Calculated properties

delafossite AlCuO2 in R-3m, no. 166 (uniaxially strained by -2% along [0001]) was studied in r2SCAN, where its volume per atom equals 10 Å^3/atom. As measured, unstrained AlCuO2 (R-3m) has a volume of 10.04 Å³/atom (diffraction).
Within MS2, HfNb2Si6 in C222 is found to have a volume per atom of 15 Å^3/atom.
A-type La2O3 (+1.6% biaxial strain parallel to (10-10)) was studied in PBEsol, where its volume per atom equals 16 Å^3/atom. Experiment gives unstrained La2O3 (Ia-3) a volume of 18.62 Å³/atom (diffraction).
Within vdW-DF3-opt1, orthorhombic Zn2Pt2CuLa in Cccm, no. 66 is found to have a volume per atom of 17 Å^3/atom.
trigonal Pd2Pt in P-3m1, no. 164 (+3% biaxial strain parallel to (0001)) was studied in EAM (force field), where its volume per atom equals 15 Å^3/atom.
face-centered cubic Ag was studied in PBEsol, where its volume per atom equals 17 Å^3/atom. Experiment gives it a volume of 17.05 Å³/atom (293 K, diffraction).
chalcopyrite MgSiAs2 in I-42d (-1.5% biaxial strain in the (001) plane) was studied in HSE06, where its volume per atom equals 23 Å^3/atom.
orthorhombic PdSi2P3 in Imm2, no. 44 was studied in r2SCAN, where its volume per atom equals 18 Å^3/atom.
monoclinic ZnPt2Sc2 in C2/m, no. 12 was studied in MACE-MPA-0 (machine-learned potential), where its volume per atom equals 18 Å^3/atom.
orthorhombic CuCsSe in Cmcm, no. 63 (uniaxially strained by -1.2% along [100]) was studied in HSE06, where its volume per atom equals 38 Å^3/atom.
theta-Al2O3 in C2/m, no. 12 (P = 1.5 GPa) was studied in PBEsol, where its volume per atom equals 9 Å^3/atom. Experiment gives Al2O3 (C2/m) at ambient pressure a volume of 9.37 Å³/atom (diffraction).
Within LDA, tetragonal SnSr2BaO in P4/mmm, no. 123 is found to have a volume per atom of 27 Å^3/atom.